Simulation summary

Within PBEsol, Ga2CO (R3m, rhombohedral) is found to have a volume of 12.3 Å³/atom.

In the lab, Sr3P4 (Fdd2) shows a volume of 25.90 Å³/atom (diffraction). Within MACE-MPA-0 (machine-learned potential), Sr3P4 (Fdd2, orthorhombic) is found to have a volume of 26.1 Å³/atom.

Within PET-MAD-S 1.6+D3(BJ) (machine-learned potential), Ga2TeSe (P-3m1) is found to have a volume of 27.3 Å³/atom.

Within MACE-MPA-0 (machine-learned potential), YSc3In2P2N4 (C2/m, monoclinic) is found to have a volume of 15.1 Å³/atom.

Within PBE, PtCo2NiAl4 (P4/mmm) is found to have a volume of 12.5 Å³/atom.

Lu2AgCuS4 (Pm) was studied in PBEsol, where its volume equals 20.0 Å³/atom.

CdI2-type hafnium(IV) selenide was studied in LDA, where its volume equals 23.2 Å³/atom.

Within MACE-MPA-0 (machine-learned potential), lutetium orthoaluminate (LuAlO3) (R3c, rhombohedral) is found to have a volume of 10.2 Å³/atom.

Within SevenNet-0+D3(BJ) (machine-learned potential), Ta3NbO10 (Pm) (remark: doubtful: it relaxed to a cell whose proportions differ from the given one's by over 8%) is found to have a volume of 16.7 Å³/atom.

SnSi (Cmc21) was studied in GFN1-xTB (tight binding), where its volume equals 27.5 Å³/atom.

Within PET-MAD-S 1.6 (machine-learned potential), Ta2NbC3 (C2/m, monoclinic) is found to have a volume of 11.2 Å³/atom.

Within PBEsol+D3(BJ), half-Heusler lithium zinc antimonide is found to have a volume of 19.8 Å³/atom.